Computed values

Crystal, Space group, Case, Theory, Volume [Å³/atom], measured
AlB2InN4, #6, uniaxial strain ∥ [001]: -1.5%, MS1, 9.0, -
Al3As2GaP2, #25, pressurized to 3 GPa, GFN1-xTB (tight binding), 21.0, -
Hf2SnS2Se4, P3m1, -, rVV10, 25.2, -
AlGa2PSb2, #156, uniaxial strain ∥ [1-100]: +1.5%, PET-OMat-S (machine-learned potential), 27.2, -
V2Zn3, #2, -, DFT (PBEsol), 13.4, -
O3SrZn2, #71, -, DFT (PBEsol), 12.2, -
Cl2Fe2OS2Sr2, #139, uniaxial strain ∥ [001]: -1%, DFT (PBEsol), 18.4, -
Ga6InP4Sb3, #8, -, DFT (PBEsol), 24.1, -
Sr3V2O8, R-3m, +1.5% biaxial strain in the (10-10) plane, PET-MAD-S 1.6 (machine-learned potential), 14.3, unstrained Sr3V2O8 (R-3m): volume = 14.10 Å³/atom (diffraction)
CsCl-type CdY, -, -, DFT (r2SCAN), 26.1, volume = 25.72 Å³/atom (diffraction)
AcLuTe3, #63, -, HISS, 34.4, -
PbS2Sn, #166, -, PET-OMat-S (machine-learned potential), 26.0, -